Computed values

[DFT-LDA] GeSc2SeTe3(010) surface [#44], slab thickness = 5.7 Å: ionization potential = 4.80 eV
[DFT (PBE)] HfO2(101) surface [#137], slab thickness = 8.8 Å: ionization potential = 6.75 eV
[r2SCAN meta-GGA] H2FeO2, manganese dopant on an iron site in a sheet, 1 in every 7 substituted (remark: doubtful: the cells may differ in a second way, such as a distortion that only some of them made, so their differences needn't come from the stated change): ionization potential = 1.57 eV
[DFT (PBEsol)] Pb2SeTe [R-3m], (11-20) surface, 4.4 Å film: ionization potential = 4.76 eV
[DFT-LDA] MoWS4 [#12], two-dimensional (2D) nanosheet, layer count 1: ionization potential = 6.05 eV
[DFT (PBEsol)] rhombohedral LaAlO3 [R-3c], (11-20) surface, 10.7 Å film: ionization potential = 6.29 eV
[r²SCAN+rVV10] MgO [Fm-3m], (001) surface, 8.5 Å film: ionization potential = 5.54 eV [experimental value: MgO (Fm-3m): ionisation energy 9.1 eV (UPS)]
[PBE+D3(BJ)] wurtzite CdSe [P63mc], (11-20) surface, 6.4 Å film: ionization potential = 5.88 eV [experimental value: CdSe (P63mc): ionisation energy 6.65 eV]
[rSCAN] orthorhombic CaCl2 [Pnnm], (001) surface, 10.3 Å film: ionization potential = 7.13 eV
[RPBE] Pb2SnSe3(100) surface [#71], slab thickness = 8.5 Å: ionization potential = 4.18 eV
[DFT-LDA] Bi2Se3(100) surface [#62], slab thickness = 11.7 Å: ionization potential = 5.48 eV
[DFT (PBEsol)] LiAlF4, film, in (110) orientation,, thickness ≈ 9 Å, Br substituted for the outermost F: ionization potential = 7.35 eV
[DFT (PBEsol)] LiInTe2(11-20) surface [#156], slab thickness = 6.8 Å: ionization potential = 5.44 eV
[r2SCAN meta-GGA] rutile TiO2(100) surface, slab thickness = 6.9 Å: ionization potential = 8.20 eV [experimental value: TiO2 (P42/mnm): ionisation energy 7.36 eV (single crystal, (001) face, photoelectron spectroscopy)]
[DFT (PBE)] Hg3S2Te(11-20) surface [#156], slab thickness = 8.8 Å: ionization potential = 5.34 eV
[DFT (PBEsol)] In2GaAl2As5(11-20) surface [#160], slab thickness = 4.1 Å: ionization potential = 5.37 eV
[DFT (PBEsol)] AlNO4(001) surface [#4], slab thickness = 7.9 Å: ionization potential = 8.19 eV
[r2SCAN meta-GGA] GaAlAs2(11-20) surface [#156], slab thickness = 12.0 Å: ionization potential = 5.46 eV
[DFT (PBE)] ZnTe, film, in (10-10) orientation,, thickness ≈ 7 Å, Se substituted for the outermost Te: ionization potential = 5.72 eV
[DFT (PBE)] LiI, film, in (110) orientation,, roughly 11 angstroms thick: ionization potential = 5.78 eV
[HSE06 hybrid DFT] MgHg2STe2 [P3m1], (11-20) surface, 6.7 Å film: ionization potential = 5.85 eV
[r²SCAN+D3(BJ)] Bi2InSbTe3Se3, neutral antimony on the bismuth site (next to 4 Se and 2 Te) in a sheet, 20 atoms per supercell: ionization potential = 5.62 eV
[PBE+D3] corundum-type In2O3(0001) surface, slab thickness = 9.8 Å: ionization potential = 6.45 eV [experimental value: In2O3 (Ia-3): ionisation energy 8.15 eV]
[r2SCAN meta-GGA] MgSnSTe(11-20) surface [#160], slab thickness = 10.1 Å: ionization potential = 4.56 eV